DFT results

formula & space group & system & theory & remark & result & experiment \\
\hline
Bi$_{2}$MnSr & I$\bar{4}$m2 & at 1.5 GPa & hybrid DFT (HSE06) & - & magnetic moment 0.00 μB per atom & - \\
Nb2SSeTe2 & P3m1 & P3m1 order with 8% unlike pairs & r2SCAN+D3(BJ) & - & lattice constant a 3.549 Å; cell length c 13.10 Å; crystal density 6.415 g/cm3; average distance from each atom to its closest neighbor 2.618 Å & - \\
Cd$_{5}$SnSe$_{3}$TeS$_{2}$ & Cm & - & TASK & - & calculated minimum direct energy gap 0.695 eV & - \\
ZrLiRbF$_{6}$ & P312 & - & DFT (r2SCAN) & - & calculated band gap 7.76 eV & - \\
Zn$_{5}$PbSe$_{2}$Te$_{4}$ & P3m1 & - & hybrid DFT (HSE06) & - & crystal density 5.692 g/cm3; average distance from each atom to its closest neighbor 2.618 Å; lattice constant a 4.256 Å; cell length c 22.36 Å; Pb-site bond length averaged over the 4 nearest neighbours 3.113 Å & - \\
Co$_{4}$Fe$_{8}$SiGe$_{3}$ & P$\bar{4}$3m & - & HISS & doubtful: the cell isn't fully relaxed & electronic DOS in a window of about ±0.4 eV centered on the Fermi energy 0.446 states/eV per atom; spin polarization near E$_{F}$ -55.45 %; maximum atom-resolved spin moment 3.191 Bohr magnetons & - \\
C$_{6}$H$_{13}$ClN$_{2}$ & Cmc2$_{1}$ & at 3 GPa & DFT (LDA) & - & volume 6.5 Å3/atom & C6H13ClN2 (Cmc21) at ambient pressure: volume 8.63 Å³/atom (295 K, diffraction) \\
TaSrBr$_{7}$ & P2$_{1}$/m & - & DFT (LDA) & doubtful: it includes the strain energy of another functional's geometry & formation enthalpy -1.63 eV per atom & - \\